SrLa2Se4 (strontium lanthanum selenide) (Fd-3m, no. 227) by DFT-HSE06 -> calculated direct band gap 3.206 eV
B19 VPt (Pmma), -0.8% uniaxial strain along [010] by DFT-PBEsol (remark: without LO-TO splitting) -> highest-frequency Γ mode without LO–TO splitting 265 cm^-1
Pt5SnP (platinum tin phosphide) (P4/mmm, no. 123) by HSEsol (remark: without LO-TO splitting) -> highest-frequency Γ mode without LO–TO splitting 368 cm^-1
Ba2PbSrO4 (barium lead strontium oxide) (P4/mmm, no. 123) by WC -> bulk modulus K 87 GPa
CdAlGaSe3Te (P1, no. 1) by DFT (LDA) (remark: doubtful: it includes the strain energy of another functional's geometry) -> excess enthalpy over a mechanical mixture of P1 CdGa2Se3Te and P1 CdAl2Se3Te 2.760 meV atom⁻¹
ZrTiTa4Mo6 (C2/m), at 7.5 GPa by r2SCAN+SOC -> density of states N(E) averaged over approximately EF ± 0.4 eV 0.949 states/eV per atom
r-boron nitride (R3m, no. 160) by HSE06+BSE -> ground-state direct-exciton binding energy 0.846 eV, energy of the first bright exciton 5.184 eV, BSE refractive index at 589 nm 2.207; vs experiment: BN (F-43m): refractive index 2.1 (300 K, infrared); BN (hexagonal, P63/mmc): exciton binding energy 150 meV (approximate)
ZnScSe2 (zinc scandium selenide) (R-3m, no. 166) by HISS -> density of states N(E) averaged over approximately EF ± 0.2 eV 0.377 states/eV per atom, average band velocity magnitude at EF 4.341 10⁵ m/s